First-principles data

Q: What does DFT-PBE give for TlSe-type TlInSe₂?
A: The isotropic shear modulus is 10.8 GPa, the isotropic Young's modulus is 27.9 GPa, the isotropic Poisson's ratio is 0.294, the elastic constant C11 is 33.7 GPa, the elastic constant C12 is 14.5 GPa and the elastic constant C13 is 11.3 GPa.
When it is measured, the C11 is 42.11 GPa (single crystal, ultrasonic pulse-echo overlap), the C12 is 12.59 GPa (single crystal, ultrasonic pulse-echo overlap) and the C13 is 8.93 GPa (single crystal, ultrasonic pulse-echo overlap).

Task: estimate the DFT-r2SCAN result for MgO [Fm-3m].
Answer: isotropic shear modulus 138 GPa, isotropic Young's modulus 326 GPa, elastic constant C11 319 GPa, elastic constant C12 95.9 GPa, elastic constant C13 95.9 GPa and elastic constant C33 319 GPa
When it is measured, the shear modulus is 132 GPa (298 K), the Young's modulus is 320 GPa (cubic), the C11 is 294 GPa (periclase, single crystal, 298 K) and the C12 is 95.4 GPa (single crystal, 298 K, adiabatic).

Task: estimate the LAK result for β-NaBH₄ [P4₂/nmc, no. 137].
Answer: isotropic shear modulus 12.7 GPa, isotropic Young's modulus 32.5 GPa and isotropic Poisson's ratio 0.283

Q: What does MS2 give for cubic Sc2O3 [Ia-3]?
A: The isotropic shear modulus is 85.3 GPa, the isotropic Young's modulus is 221 GPa, the isotropic Poisson's ratio is 0.295, the elastic constant C11 is 283 GPa, the elastic constant C12 is 128 GPa and the elastic constant C13 is 128 GPa.
In experiments on it, the shear modulus is 90.5 GPa (on a polycrystal), the Young's modulus is 200 GPa (cubic) and the Poisson's ratio is 0.288 (polycrystal, 99.8% dense, ultrasonic pulse-echo).

Task: estimate the DFT-PBEsol result for fluorite-type SrCl₂ [Fm3̄m, no. 225].
Answer: isotropic shear modulus 15.1 GPa, isotropic Young's modulus 40.1 GPa, isotropic Poisson's ratio 0.325, elastic constant C11 73.3 GPa, elastic constant C12 20.6 GPa and elastic constant C13 20.6 GPa
In experiments on it, the shear modulus is 14.34 GPa (fluorite, 300 K, Hill average of single-crystal constants, pulse ultrasonic elastic constants), the Poisson's ratio is 0.292, the C11 is 70.2 GPa (195 K, ultrasonic pulse echo) and the C12 is 16.4 GPa.

Q: What does r2SCAN0 give for CaB₆ [Pm3̄m, no. 221]?
A: The isotropic shear modulus is 96.8 GPa, the isotropic Young's modulus is 242 GPa, the isotropic Poisson's ratio is 0.247, the elastic constant C11 is 471 GPa, the elastic constant C12 is 3.5 GPa and the elastic constant C13 is 3.5 GPa.
In experiments on CaB6 (Pm-3m), the Young's modulus is 451.11 GPa (293 K).

Task: estimate the DFT-r2SCAN result for Ta₄AlC₃ MAX phase.
Answer: isotropic shear modulus 160 GPa, isotropic Young's modulus 396 GPa, isotropic Poisson's ratio 0.235, elastic constant C11 466 GPa, elastic constant C12 157 GPa and elastic constant C13 153 GPa
Experiment gives Ta4AlC3 (P63/mmc) a shear modulus of 132 GPa (β, 413 MAX phase), a Young's modulus of 324 GPa and a Poisson's ratio of 0.23 (β).

Task: estimate the DFT-r2SCAN result for Mo₂BC [Cmcm, no. 63].
Answer: isotropic shear modulus 195 GPa, isotropic Poisson's ratio 0.255, elastic constant C11 559 GPa, elastic constant C12 213 GPa, elastic constant C33 586 GPa and elastic constant C66 184 GPa